Computed values

LiBSnO₄ (space group I-4, no. 82) by PBEsol+D3(BJ) -> volume 11.0 Å³/atom
BeHg₄Se₅ (space group I-4, no. 82), (001) in-plane biaxial strain of -2% by PET-OMAD-S (machine-learned potential) -> volume 25.4 Å³/atom
LiLa₂AuO₂Se₂ (space group P-4m2, no. 115), (001) in-plane biaxial strain of +2.4% by vdW-DF-C09 -> volume 19.3 Å³/atom
β-gallium monoselenide by rev-vdW-DF2 -> volume 25.0 Å³/atom [lab value: volume = 24.24 Å³/atom (diffraction)]